With r²SCAN, we obtain for dicalcium cuprate (space group Immm, #71) a C33 of 275 GPa, a C44 of 112 GPa and a C66 of 43.0 GPa.
Calculations on cubic sodium sulphide with rev-vdW-DF2 yield a C33 of 55.0 GPa, a C44 of 18.0 GPa and a C66 of 18.0 GPa. As measured, it has a C44 of 21.3 GPa (antifluorite).
With HSE, we obtain for Mn4Nb2O9 (space group P-3c1) (on the r2SCAN+U structure) (remark: on the structure from r²SCAN+U) an optical dielectric constant of 4.62.
Calculations on orthorhombic CsPbBr3 (space group Pnma) with r2SCAN+rVV10 yield a C33 of 18.6 GPa, a C44 of 6.4 GPa and a C66 of 7.6 GPa.
With HSE06+D3, we obtain for rock-salt PbTe (space group Fm-3m) a polycrystalline shear modulus G of 30.4 GPa, a polycrystalline Young's modulus E of 75.3 GPa, an isotropic Poisson's ratio of 0.239, a C11 of 142 GPa, a C12 of 1.1 GPa and a C13 of 1.1 GPa. Measurements on PbTe (Fm-3m) find a shear modulus of 21.1 GPa (300 K, from measured sound speeds, ultrasonic pulse-echo), a Young's modulus of 54.1 GPa (300 K, ultrasonic pulse-echo), a Poisson's ratio of 0.256 (isotropic average of measured elastic constants), a C11 of 105.3 GPa (altaite, 298 K) and a C12 of 7 GPa (single crystal, 300 K).
Calculations on trinickel phosphide (space group I-4, #82) with r2SCAN+D4 yield a magnetic moment of 0.0 μB/atom.
Calculations on WTe2 (space group Pmn21) with revPBE+D3 (remark: the same as without the splitting, since it is a metal in revPBE+D3) yield a highest phonon frequency as q → 0 including the nonanalytic term of 238 1/cm.
With HSE, we obtain for orthorhombic calcium tin oxide a C33 of 271 GPa, a C44 of 82.5 GPa and a C66 of 100 GPa.
With r2SCANh, we obtain for In2BP3O12 (space group P6_3/m, #176) a mean atomic volume of 13 Å³ per atom. As measured, In2BP3O12 (P63/m) has a volume of 12.42 Å³/atom (293 K, diffraction).
With RPBE, we obtain for Ni3Sn4 (space group C2/m, #12) a unit-cell parameter a of 12.414 Å, a b-axis length of 4.138 Å, a c of 5.321 Å and an interaxial angle β of 105.03 deg. Experimentally, Ni3Sn4 (C2/m) has a = 12.214, b = 4.06, c = 5.219 Å (diffraction, on the paper's own axes).
Calculations on olivine-type beryllium aluminum oxide with SCAN yield a unit-cell parameter a of 9.381 Å, a b-axis length of 5.463 Å and a c of 4.414 Å. As measured, it has a = 9.415, b = 5.481, c = 4.428 Å (diffraction, on the paper's own axes).
Calculations on perovskite praseodymium scandate with PBE+D3 yield an enthalpy of formation of -3.5 eV/atom.
Calculations on Tl2TeI6 (space group P2_1/c, #14) with vdW-DF2 yield a mean atomic volume of 46 Å³ per atom. Experiment gives it a volume of 40.12 Å³/atom (diffraction).
Calculations on Ba2ZnV2O8 (space group P21/c) with r²SCAN yield a mean atomic volume of 15 Å³ per atom. Experimentally, it has a volume of 15.12 Å³/atom (diffraction).
Calculations on lutetium (space group P6_3/mmc, #194) with r2SCAN+rVV10 yield a unit-cell parameter a of 3.456 Å and a c of 5.568 Å. When it is measured, a = 3.505 Å (hcp).
Calculations on AlB2-type zirconium diboride with B3LYP yield a unit-cell parameter a of 3.170 Å and a c of 3.581 Å. Measurements on it find a = 3.169, c = 3.53 Å (hexagonal).
Calculations on Ba2YInTe5 (space group Cmc2_1, #36) with vdW-DF2 yield an enthalpy of formation of -1.4 eV/atom.
Calculations on Pb2MnO4 (space group P-42_1c, #114) with HSE yield a calculated min. direct gap of 2.62 eV.
Calculations on Ba3V4O13 (space group C2/c, #15) with BLYP (remark: it relaxed far from the starting structure) yield an optical dielectric constant of 3.32.
Calculations on KSi2P3 (space group C2/c, #15) with revTPSS yield an enthalpy of formation of -0.4 eV/atom.
With HSEsol, we obtain for zincblende silicon carbide (remark: without LO-TO splitting) a highest phonon wavenumber at q = 0 (without LO–TO splitting) of 818 1/cm. In the lab, it shows a highest zone-centre phonon of 797.5 cm⁻¹ (3C (zinc blende), 292 K, FTIR reflectance).
Calculations on CsCl-type thallium(I) bromide with r2SCAN+rVV10 yield a cohesive energy of 2.87 eV/atom. Measurements on it find a cohesive energy of 111.5 kcal/mol (CsCl type).
Calculations on α-silver gallium oxide (space group R-3m, #166) with optB88-vdW yield a C33 of 404 GPa, a C44 of 15.3 GPa and a C66 of 73.6 GPa.
Calculations on alpha-germanium monotelluride with LAK yield a unit-cell parameter a of 4.195 Å and a c of 12.924 Å. Experiment gives GeTe (R3m) a = 4.163 Å (powder X-ray diffraction).
With r2SCANh, we obtain for half-Heusler zirconium nickel tin (space group F-43m, #216) a compression modulus of 136 GPa.
Calculations on silver tantalate (space group R3c, #161) (at the r2SCAN geometry) with HSE yield a calculated bandgap of 3.4 eV.
With r2SCAN+D3, we obtain for NaIn(TeO3)2 (space group Pbca, #61) an enthalpy of formation of -1.5 eV/atom.
Calculations on Eu2ZnGe2OS6 (space group P-42_1m, #113) with r²SCAN yield a unit-cell parameter a of 9.366 Å. Experiment gives Eu2ZnGe2OS6 (P-421m) a = 9.397, c = 6.159 Å (powder XRD).
Calculations on gadolinium gallium garnet (space group Ia-3d, #230) with HSE yield an enthalpy of formation of -2.6 eV/atom.
With HSE06+D3, we obtain for zabuyelite (Li2CO3) (space group C2/c) an optical dielectric constant of 2.31.
With PET-OMATPES (a learned potential that was trained on r2SCAN), at its own relaxed structure and not DFT's, we obtain for Lu5Sn3 (space group P6_3/mcm, #193) a mean atomic volume of 26 Å³ per atom.
With r²SCAN, we obtain for FeB-type MnB (space group Pnma) a mean atomic volume of 8 Å³ per atom. Experiment gives MnB (Pnma) a volume of 8.59 Å³/atom (300 K, diffraction).